crystal, space group, system, theory, remark, result, experimental value
In2AlSrLiP4, "P-42m, #111", -, PBEsol, -, theoretical density 3.585 g/cm3; mean nearest-neighbour distance 2.509 Å; lattice parameter a 6.164 Å; lattice parameter c 5.791 Å; mean bond length at the In site for 4-fold coordination 2.626 Å; mean bond length at the Al site for 4-fold coordination 2.420 Å, -
ordered Ge2.5Sn0.5N4, "Pm, #6", "neutral V(Ge) center (site 1 of 5), 28-atom supercell, referenced to the pure elements", LDA, doubtful: it includes the strain energy of another functional's geometry, defect formation enthalpy ΔH_f 9.73 eV, -
YP(001), "Fm-3m, #225", 8.4 Å thick layer, PBEsol, -, mean nearest-neighbour distance 2.760 Å; slab thickness between the outermost nuclei 5.673 Å; shortest interatomic distance 2.718 Å, -
FeCo2Si, "Fm-3m, #225", "Ru(Fe) center, site fraction 1/8", PBEsol, -, lattice parameter a 5.566 Å; mean distance between the dopant and its 8 nearest neighbours 2.496 Å; relative change in mean atomic volume 0.974 %, -
AlMg4Sb, "R-3m, #166", "neutral Mg(i) center, 24-atom supercell", PBE, doubtful, electronic density of states near the Fermi level (within about 0.4 eV) 0.269 states/eV per atom, -
ordered Ta0.5Nb0.5C, "C2/m, #12", "Mo(Nb) center, dopant: Mo, 25%", WC, -, electronic density of states near the Fermi level (within about 0.4 eV) 0.307 states/eV per atom, -
Mo4Cr4CN7, P3m1, "Cu substituting for Cr (site 3 of 4), 25% Cu", PBEsol, doubtful, electronic density of states near the Fermi level (within about 0.4 eV) 0.545 states/eV per atom, -
gray As, R-3m, "sheet, 1 layer", LDA, -, conduction band minimum below the vacuum level 3.80 eV, -
Nb3Sb, P42/mmc, "Ti substituting for Nb (site 2 of 2), under -1.6% of biaxial strain in the (001) plane, 8.33% Ti", LDA, doubtful, electronic density of states near the Fermi level (within about 0.4 eV) 0.686 states/eV per atom, -
TaAlO4, "C2/m, #12", -, LDA, -, calculated largest energy gap near the Fermi level 3.993 eV; calculated highest occupied to lowest unoccupied eigenvalue gap 3.993 eV, -
ScCsF4(100), "I-4m2, #119", 12.2 Å thick layer, PBEsol, -, IP 7.78 eV, -
fcc Fe(001), -, 3.5 Å thick layer, PW91, not the ground state, vacuum work function 4.70 eV, "Fe (γ, Fm-3m): work function = 4.31 eV (thermionic)"
SnCdRh2(110), "Fm-3m, #225", 4.5 Å thick layer, PET-OMat-S (machine-learned potential), -, specific surface energy 0.98 J/m2, -
Hf3S5Se, "P3m1, #156", -, HSE06@PBE, -, calculated largest energy gap near the Fermi level 1.272 eV; calculated highest occupied to lowest unoccupied eigenvalue gap 1.272 eV, "Hf3S5Se (alloy, P-3m1): band gap = 1.73 eV (300 K, optical absorption edge)"
Mg2AgZn, Fm-3m, "neutral Mg-on-Ag antisite, 32-atom cell", PBE, -, mean outward NN displacement Δr around the defect 0.091 Å; largest displacement of a host atom 0.091 Å, -
Ga3CaSi, "I4mm, #107", -, PBE, -, electronic density of states near the Fermi level (within about 0.4 eV) 0.290 states/eV per atom, -
FeCrO3, "R-3, #148", "Co(Fe) center, site fraction 1/8", r2SCAN+rVV10, doubtful: it includes the strain energy of another functional's geometry, ΔE_sub 1.33 eV, -
GdRbS2, "R-3m, #166", -, PET-OMat-S+D3(BJ) (machine-learned potential), -, atomic volume 27.2 Å3/atom, "volume = 27.71 Å³/atom (293 K, diffraction)"
TiO2, Fd-3m, "F substituting for O, 1 in 16", PBE+U, doubtful, total spin magnetic moment of the cell 0.001 Bohr magnetons; maximum local spin moment 0.000 Bohr magnetons, -
ordered InP0.5Sb0.5(11-20), "P3m1, #156", 4.4 Å thick layer, PBE+D3, -, "calculated direct gap E_g,dir 1.661 eV", -
PdPt3Si4, "Pm, #6", "neutral V(Pd) center, 32-atom supercell, referenced to the pure elements", PBEsol, -, defect formation enthalpy ΔH_f 1.82 eV, -
theta-CuAl2, "I4/mcm, #140", "neutral V(Cu) center, 24-atom host supercell, Al-rich regime", rSCAN, doubtful: it includes the strain energy of another functional's geometry, defect formation enthalpy ΔH_f 0.64 eV, -
AlBP2, Cm, "(010) surface, 6.6 Å film", r²SCAN, -, calculated energy band gap 1.07 eV, -
wurtzite GaN, -, "In(Ga) center, site fraction 1/18", PBE, -, lattice parameter a 3.239 Å; lattice parameter c 5.276 Å; mean distance between the dopant and its 4 nearest neighbours 2.133 Å; relative change in mean atomic volume 1.782 %, -